First-principles data

1. Ag2CoSn [Pmm2]: MACE-MPA-0 (machine-learned potential) bulk modulus 92 GPa
2. boron nitride [P6_3/mmc], -0.5% biaxial strain in the (0001) plane: rVV10 energy relative to the unstrained cell 1.539 meV/atom, mean in-plane stress, positive in tension -5.374 GPa
3. C2GeSi [P3m1], +2% biaxial strain in the (0001) plane, other dimensions held: WC calculated smallest direct gap 2.950 eV
4. Fe2Mn [Fmmm]: MEAM (force field) volume 11.9 Å³ per atom
5. HfO6SnZn2 [P2_1/c]: MACE-MPA-0 (machine-learned potential) volume 11.5 Å³ per atom
6. N5Nb3Zr2 [R-3m], at 20 GPa: MACE-MPA-0 (machine-learned potential) volume 10.9 Å³ per atom
7. Si2GeSn [P3m1], -2.25% uniaxial strain along [1-100]: GFN1-xTB (tight binding) (remark: without LO-TO splitting) highest zone-center phonon frequency 449 cm⁻¹
8. CoGePdSi [Pm]: PET-OMat-S (machine-learned potential) volume 14.2 Å³ per atom
9. Cl2KTl [P-3m1]: DFT (PBEsol) volume 30.9 Å³ per atom
10. lithium calcium silicate [I-42m], at 2.5 GPa: DFT (PBEsol) mean electron effective mass 0.50 electron masses
11. CdO6Sn2Zn [R3]: DFT (PBEsol) calculated band gap 1.27 eV
12. tantalum pentoxide [Pmmn], +3% uniaxial strain along [001], other dimensions held: PET-OMAD-S (machine-learned potential) (remark: doubtful) energy relative to the unstrained cell 12.97 meV/atom, uniaxial stress, positive in tension 8.553 GPa
13. FeMnTe2 [P-3m1]: DFT (PBE) lattice constant a 4.146 Å, lattice constant c 5.329 Å, density 7.663 g/cm³, mean distance to the nearest neighbour 2.670 Å
14. Ag3Sb [Pmmn]: DFT-LDA calculated band gap 0.00 eV [experiment: Ag3Sb (phase not stated): band gap 0 eV (metallic, no gap)]
15. AuCu3-type lanthanum tristannide: r2SCAN meta-GGA volume 27.5 Å³ per atom [experiment: volume 27.34 Å³/atom (diffraction)]
16. AlIn3N6Y2 [Cm], on the lattice of Y2Sc3AlN6: WC (remark: doubtful) hole mass (harmonic mean over directions) 0.261 m_e